DFT results

compound & space group & system & measured & functional & remark & result \\
\hline
Ga2GeSe & I-42d & - & - & r2SCAN & - & D_calc 5.08 g/cc; E_hull (compound itself excluded from the hull) -8 meV/atom; cohesive energy 3.37 eV/atom \\
Ba2NbO4 & I4/mmm & - & - & r2SCAN & - & calculated band-gap energy 0.00 eV \\
AgSnF6 & P-1 & - & volume = 14.73 Å³/atom (diffraction) & HSE06 & - & mean atomic volume 16.3 Å³/atom \\
willemite-type Zn2GeO4 & - & - & - & r²SCAN+rVV10 & - & enthalpy of formation -1.77 eV/atom \\
BaAg2O2 & I41/amd & - & - & harmonic phonons in HSE06 (as a correction to r²SCAN's) & - & highest zone-centre mode wavenumber from HSE06 neglecting LO/TO splitting 517 1/cm; wavenumber of the largest imaginary mode at the HSE06 level (written as negative, 0 if absent) -65 1/cm; lowest HSE06 optical phonon frequency at Γ (negative if imaginary) -30 1/cm; lowest HSE06 phonon frequency among modes that double the primitive cell (negative if imaginary) -64.9 1/cm; phonon ω_max (HSE06) 567 1/cm \\
LiRuF6 & R-3 & - & - & Boltzmann equation in r²SCAN & - & ratio of coherence conductivity κc to total lattice thermal conductivity κL at 300 K (BTE with the r2SCAN functional) 17.00 %; r2SCAN BTE mode-averaged phonon linewidth normalized by frequency at 300 K 7.20 % \\
Au & Fm-3m & - & - & r2SCAN & - & 1/α at 30.4 nm (TDDFT) 8.7 nm; 1/α at 58.4 nm (TDDFT) 4.5 nm; reflectivity at 30.4 nm (TDDFT) 2.35 %; reflectivity at 58.4 nm (TDDFT) 21.0 % \\
TlSn4Se8 & R-3m & - & - & r²SCAN+rVV10 & - & bulk elastic modulus 22 GPa \\
MgAg6Cd & Pmm2 & (100) face & - & r2SCAN & - & surface energy per unit area 1.03 J/m2 \\
Cu2MgIn2S5 & C2221 & - & - & vdW-DF-cx & - & total magnetic moment per atom 0.00 μB per atom \\
MnPd4Au3 & I4/mmm & - & - & r2SCAN & the magnetic order is undecided & total magnetic moment per atom 0.59 μB per atom \\
YGa3N4 & Cm & temperature: 300 & - & Boltzmann equation in the hybrid HSE06 & - & direction-averaged lattice thermal conductivity κ_lat at 300 K from the HSE06 phonon BTE 26.02 W/m·K; κL along the lowest-κ direction at 300 K (HSE06, BTE) 17.80 W/m·K; ratio of κL along the most conductive direction to that along the least conductive at 300 K (Boltzmann transport, HSE06) 2.09; average phonon linewidth-to-frequency ratio at 300 K from the Boltzmann transport equation with HSE06 0.70 %; κC/(κP + κC) at 300 K (phonon BTE, HSE06) 0.00 % \\
Zr4CoAg & P4/mmm & - & - & r2SCAN & the magnetic order is undecided & total magnetic moment per atom 0.00 μB per atom \\
Pb3SnO8 & Immm & (001) face & - & r2SCAN & - & surface energy per unit area 0.91 J/m2 \\
perovskite KVF3 & - & - & - & r2SCAN & - & enthalpy of formation -3.12 eV/atom \\
BeCdPb2As4 & I-42m & (101) face & - & r²SCAN+rVV10 & - & surface energy per unit area 0.70 J/m2 \\